The (110) surface of B2 KCl [Pm-3m] (13.2 Å film) was studied in DFT-LDA, where its electron affinity (EA) equals 1.63 eV. Experimentally, KCl (Fm-3m) has an electron affinity of 0.6 eV (published photoelectric threshold minus luminescence-excitation gap).
Within MS2, La1 O8 Ta2 Y1 [P2] (remark: doubtful: it includes the strain energy of another functional's geometry) is found to have a formation enthalpy of -3.40 eV/atom.
Within PBE+D3(BJ), zinc-blende CdSe is found to have a calculated smallest direct gap of 0.588 eV. Measurements on it find a band gap of 1.7 eV (zincblende, 300 K).
Within AM05, L12 CoPd$_{3}$(1 1 1) surface (8.9 Å thin film) (remark: doubtful) is found to have a density of states within about 0.2 eV of the Fermi energy of 1.707 states/eV per atom.
Si3 Sn1(1 0 0) surface [C2/m] (H-terminated 6.6 Å slab) was studied in rev-vdW-DF2, where its ionization potential equals 4.92 eV.
antifluorite Li$_{2}$Se(1 1 1) surface (17.4 Å thin film) was studied in RPBE, where its ionization potential equals 4.39 eV.
Within DFT (PBEsol), Al1 As3 Ga2 [Cmc2$_{1}$] (remark: without LO-TO splitting) is found to have a highest Γ-point phonon frequency of 351 cm^-1.
Within DFT (PBEsol), a neutral silicon-on-germanium antisite (Si$_{\mathrm{Ge}}$) (site 2 of 3) in Ge3 Si5 [Pmm2] (32-atom supercell) is found to have an average nearest-neighbor outward relaxation at the defect site of -0.037 Å and a largest displacement magnitude among host-lattice atoms of 0.039 Å.
A 2D sheet of Bi3 Sb1 Te6 [Cm] (1 monolayer) was studied in PBE+D3(BJ), where its electron affinity (EA) equals 4.30 eV.
Within DFT (PBE), Co4 Pd1(0 1 0) surface [Immm] (7.1 Å thin film) is found to have a calculated VBM–CBM gap of 0.00 eV.
L21 MnAu$_{2}$Al(1 1 0) surface (6.8 Å thin film) was studied in PW91, where its work function equals 4.40 eV.
A neutral Zr-on-Hf antisite in ZrHfS2Se2 [P-3m1] (24-atom cell) was studied in DFT-LDA, where its calculated E$_{gap}$ (HOMO-LUMO) equals 0.030 eV.
A neutral Li interstitial in SnSiGe2 [P3m1] (36-atom cell, from the pure elements) was studied in PET-OMat-S (machine-learned potential), where its formation energy equals -0.39 eV.
Within DFT (PBEsol), Ge1 O6 Ti2 [C2] is found to have an alloy formation enthalpy from the P3221 parent compounds GeO$_{2}$ and TiO$_{2}$ of 1.158 meV atom⁻¹.
Within DFT (PBEsol), Al1 As4 Ga4 Sb1(0 1 0) surface [Cm] (8.2 Å thin film) is found to have a surface energy γ of 0.67 J/m².
Pb1 S1 Se1 Sn1 [R3m] was studied in DFT (PBEsol), where its average volume per atom equals 25.9 Å³ per atom.
Magnesium substituting for lithium (Mg$_{\mathrm{Li}}$) in Cr3 Li1 O8 [Pnnm] (substituted fraction x = 1/4) was studied in DFT (r2SCAN) (remark: not the ground state), where its total magnetization of the cell equals 13 μB and its largest local magnetic moment (spin contribution) equals 2.331 μB.
Within DFT (PBEsol), Al3 Ir1(11$\bar{2}$0) surface [R$\bar{3}$m] (7.2 Å thin film) is found to have a work function of 4.38 eV.
Within DFT (PBE), a 2D sheet of Hf1 S2 Se1 Ta1 Te1 is found to have an average nearest-neighbor distance of 2.576 Å, a vertical height h between the lowest and highest atoms of 3.860 Å, an a-axis lattice constant of 7.198 Å, a lattice constant b of 12.50 Å, a mean Se–neighbor distance (3 nearest neighbors) of 2.647 Å and a mean Te–neighbor distance (3 nearest neighbors) of 2.838 Å.
A neutral carbon interstitial (C$_{\mathrm{i}}$) in C2 N1 Nb1 W2 [P3m1] (24-atom supercell) was studied in DFT (PBEsol), where its density of states within about 0.4 eV of the Fermi energy equals 0.225 states/eV per atom.
Mn1 Pd1 Te2(10$\bar{1}$0) surface [P$\bar{3}$m1] (7.1 Å thin film) was studied in DFT-LDA, where its calculated VBM–CBM gap equals 0.00 eV.
Within DFT (r2SCAN), Mo1 N2 V1(10$\bar{1}$0) surface [P$\bar{3}$m1] (9.6 Å thin film) is found to have a density of states within about 0.2 eV of the Fermi energy of 0.473 states/eV per atom.
Al1 Ga4 P5(1 0 0) surface [I$\bar{4}$m2] (3.9 Å thin film) was studied in DFT (PBE), where its calculated smallest direct gap equals 2.037 eV.
Ba1 Si4 Sr1(1 1 0) surface [C222$_{1}$] (13.3 Å thin film) was studied in DFT (PBE), where its surface energy γ equals 0.79 J/m².